How well do first-principles methods describe M'-LuTaO4 (P2/c)?

Volume
- measured: 11.92 Å³/atom (diffraction)
- calculated, PET-MAD-S 1.6+D3(BJ) (machine-learned potential): 11.68 Å³/atom
- calculated, DFT-PBEsol: 11.8 Å³/atom
- calculated, optB88-vdW: 12.12 Å³/atom
- calculated, r2SCANh: 11.84 Å³/atom
- calculated, LAK: 12.24 Å³/atom
- calculated, PET-OMat-S (machine-learned potential): 12.56 Å³/atom
- calculated, r2SCAN+rVV10: 11.73 Å³/atom
- calculated, PET-OMAD-S (machine-learned potential): 12.46 Å³/atom
- calculated, DFT (LDA): 11.34 Å³/atom
- calculated, r2SCAN+D3(BJ): 11.75 Å³/atom
- calculated, HSEsol: 11.62 Å³/atom
- calculated, DFT-PBE: 12.25 Å³/atom
- calculated, DFT-r2SCAN: 11.95 Å³/atom
- calculated, OFR2: 11.77 Å³/atom

Electronic dielectric constant
- measured: 4.18 (M'-type fergusonite, P2/a, ceramic, 300 K, infrared reflectivity fit)
- calculated, DFT-r2SCAN: 4.4
- calculated, r2SCAN+D3(BJ): 4.403
- calculated, EV93: 4.511
- calculated, DFT-HSE06: 4.15
- calculated, r2SCAN shifted to the HSE06 gap: 4.26
- calculated, DFT-PBEsol: 4.807

Static dielectric constant
- measured: 16.2 (M'-type fergusonite, P2/a, ceramic, 300 K, infrared reflectivity fit)
- calculated, r2SCAN+D3(BJ): 16.89
- calculated, DFT-PBEsol: 18
- calculated, DFT-r2SCAN: 18.05